DFT results

According to PBE+D3(BJ), HfZr2TiTe8 (P2/m) (remark: doubtful: the average over energy may be far from the value at the Fermi level itself, and can even change the other way) has a density of states within about 0.4 eV of the Fermi level of 0.359 states/eV per atom.
According to DFT-PBEsol, LiCu (P4/mmm) has a density of 4.745 g/cm³, a mean distance to the nearest neighbour of 2.512 Å, a mean distance from Li to its 12 nearest neighbours of 2.598 Å and a mean distance from Cu to its 12 nearest neighbours of 2.598 Å.
According to PET-MAD-S 1.6+D3(BJ) (machine-learned potential), a neutral V_{Al} center in In2GaAlSb4 (Pm) (32-atom supercell, elemental reference states) has a formation energy of 2.4 eV.
According to DFT-PBE, a Ge_{Al} center in alpha-CaAlF5 (C2/c) (1 out of 4) has a computed widest gap near the Fermi level of 3.348 eV and a computed gap between filled and empty levels of 0.168 eV.
At the DFT-PBEsol level, the (11-20) surface of AuCd (R-3m) (t_film = 6.0 Å) shows a surface energy of 0.8 J/m2.
At the DFT-PBEsol level, a (101) film of GeO2 (about 7 Å thick, with S for the outermost O) shows an ionization potential of 6.2 eV.
According to vdW-DF-cx, the (100) surface of Ir2NiSi6 (I4/mmm) (t_film = 5.9 Å) has a work function of 4.8 eV.
According to MACE-MPA-0 (machine-learned potential), Na4ZnCdS4 (I222) has an elastic Debye temperature of 235.4 K.
Experiment gives MgZnO2 (alloy, P63mc) a band gap of 4.5 eV (film). At the r²SCAN+D3(BJ)-ATM level, an Ag_{Mg} center in MgZnO2 (Pmc21) (1 out of 8) shows a computed widest gap near the Fermi level of 1.710 eV and a computed gap between filled and empty levels of 0.257 eV.
According to PET-OMat-S (machine-learned potential), the (11-20) surface of MgAg (R-3m) (t_film = 4.5 Å) has a surface energy of 0.8 J/m2.
At the revPBE level, the (11-20) surface of InVC2 (R3m) (10.2 Å film) shows an electron affinity of 3.7 eV.
According to DFT (LDA), a nanosheet of NbWReS6 has an electron affinity of 4.7 eV.